DFT results

According to HSE06+D3, CClN (Pmmn) (at 1.5 GPa) has a volume of 18.4 Å³ per atom. In experiments on CClN (Pmmn) at ambient pressure, the volume is 21.63 Å³/atom (diffraction).

According to PET-MAD-S 1.6 (machine-learned potential), α-cristobalite SiO2 (P41212) has a volume of 14.4 Å³ per atom. Experimentally, it has a volume of 14.40 Å³/atom (338 K, diffraction).

According to PET-OMat-S (machine-learned potential), orthorhombic CdCoFe$_{14}$ (Cmmm, #65) (+1.2% biaxial strain in the (001) plane) has a volume of 12.3 Å³ per atom.

At the SevenNet-l3i5 (machine-learned potential) level, Mg6Rh4ZnCdSi4 (Cm) shows a volume of 16.7 Å³ per atom.

At the DFT-PBEsol level, orthorhombic Fe$_{4}$EuCaSi$_{4}$ (Cmmm, #65) shows a volume of 15.0 Å³ per atom.

At the DFT-r2SCAN level, monoclinic ordered Cd$_{0.2}$Mg$_{0.8}$Se$_{0.3}$S$_{0.1}$Te$_{0.6}$ (Pm, #6) shows a volume of 30.5 Å³ per atom.

According to MACE-MPA-0+D3(BJ) (machine-learned potential), ZnAc2O4 (I4/mmm) (-0.5% biaxial strain in the (001) plane) has a volume of 14.3 Å³ per atom.

At the DFT-r2SCAN level, InGa6As6Sb (R3m) shows a volume of 24.4 Å³ per atom.

At the DFT-HSE06 level, tetragonal AlCuTe$_{2}$ (I-42d, #122) (+1.6% uniaxial strain along [100]) shows a volume of 27.8 Å³ per atom.

According to DFT-r2SCAN, tetragonal Re$_{5}$V$_{3}$ (P4/mmm, #123) has a volume of 14.1 Å³ per atom.

According to DFT-HSE06, rhombohedral TaCu$_{3}$S$_{3}$Te (R3m, #160) has a volume of 22.8 Å³ per atom.

According to DFT-r2SCAN, trigonal Ga$_{2}$B$_{2}$NP$_{3}$ (P3m1, #156) has a volume of 14.2 Å³ per atom.

At the DFT-PBEsol level, Sc5Ni (P63/mmc) shows a volume of 21.3 Å³ per atom.

At the rVV10 level, monoclinic C$_{6}$H$_{4}$Br$_{2}$O$_{2}$S (Pc, #7) (-2% biaxial strain in the (001) plane) shows a volume of 12.9 Å³ per atom.

According to r²SCAN+rVV10, tetragonal AlNi$_{2}$V (P4/mmm, #123) has a volume of 11.6 Å³ per atom.

According to DFT-r2SCAN, Pt6CuSb (I4/mmm) has a volume of 15.5 Å³ per atom.

At the DFT-PBEsol level, orthorhombic La$_{2}$S$_{2}$Te (Immm, #71) shows a volume of 34.8 Å³ per atom.

At the DFT-PBEsol level, CaScSb2 (I4/mmm) (+1.2% biaxial strain in the (001) plane) shows a volume of 27.5 Å³ per atom.

According to DFT-r2SCAN, Pt3Ni5Ge3Si5 (Cm) has a volume of 13.7 Å³ per atom.

At the DFT-r2SCAN level, cubic Ir$_{4}$YMg (F-43m, #216) shows a volume of 17.2 Å³ per atom.

According to EAM (force field), face-centered cubic Ag (-1.5% biaxial strain in the (111) plane) has a volume of 16.8 Å³ per atom. Experiment gives unstrained Ag (Fm-3m) a volume of 17.05 Å³/atom (293 K, diffraction).

According to MACE-MPA-0 (machine-learned potential), D03 Mn$_{3}$Si has a volume of 10.9 Å³ per atom. In experiments on it, the volume is 11.71 Å³/atom (diffraction).

At the MACE-MPA-0 (machine-learned potential) level, Y2InGa2Sb5 (I4mm) shows a volume of 27.8 Å³ per atom.

At the GAM level, cubic perovskite SrSiO$_{3}$ shows a volume of 10.2 Å³ per atom. In experiments on SrSiO3 (C2/c), the volume is 14.87 Å³/atom (293 K, diffraction).